r2SCAN gives Cs3SbO4 [Pmmn] a computed energy gap of 3.53 eV.
HSE06 gives Hg(HF)(AsF6)2 [P2_1/c] a computed minimum direct band gap of 5.69 eV.
r2SCAN+rVV10 predicts that Lu2NI2F [P-4m2] has a net spin moment of 0.00 μB/atom.
r2SCAN predicts that Cu3Ta7O19 [P6_3/m] has a crystallographic density Dx of 8.61 g cm⁻³, a decomposition energy (negative if stable) of 20 meV/atom and a crystal binding energy relative to isolated atoms of 6.86 eV per atom.
PBE gives CsCl-type RuSi(210) a work function Φ of 4.67 eV.
r2SCAN gives an interstitial hydrogen atom in Y3Ni2PdTl3 [P-6] a binding energy of a single interstitial H atom of 0.89 eV, a relaxation volume of one H interstitial of 1.9 Å^3 and a ΔM_tot of the cell on adding one H atom of 0.00 Bohr magnetons.
PBEsol predicts that Ba2Ni3 [P-3m1] has an atomic volume of 26.7 Å^3/atom.
PET-MAD, on a structure that it relaxed and DFT didn't predicts that Mg2Zr3As5(30-1) [C2/m] has a hydrogen adatom adsorption energy Ead predicted by an ML potential on its own relaxed structure of 0.43 eV, an adsorption energy E_ads of CO (structure optimized and energy computed with a machine-learning interatomic potential) of -0.90 eV and a hydrogen adsorption energy minus CO adsorption energy, relaxed and evaluated with a machine-learning interatomic potential of 1.33 eV.
r2SCAN+rVV10 gives BaAu2 [P6/mmm] a formation energy from the elements of -0.77 eV per atom.
r2SCAN+rVV10 gives Cs3Sc2I2Cl7 [C2/c] an atomic volume of 32.6 Å^3/atom.
HSE06 gives Mg2FeH6 [Fm-3m] a computed minimum direct band gap of 4.25 eV.
r2SCAN predicts that Si: the Si(001) surface with 1 Ge and 2 Si added, structure 4d9f92 has an energy change from the start of -0.41 eV.
VASP (PBEsol with hybrid band edges) gives MgTe–ZnTe alloy (50% ZnTe) doped with Li to 10^18.5 cm⁻³, grown at 1000 °C, anion share 1 and a hydrogen partial pressure of 10^−1 bar, with a post-growth anneal at 500 °C a thermodynamic supersaturation of -0.540 eV.
r2SCAN gives Heusler Cu2TiIn [Fm-3m] an atomic volume of 14.9 Å^3/atom. Experimentally, it has a volume of 15.05 Å³/atom (diffraction).
r2SCAN gives Pb2O(SeO4) [C2/m] an atomic volume of 16.6 Å^3/atom.
r2SCAN gives the (001) surface of RbAlSi [P4/nmm] a work function Φ of 1.30 eV.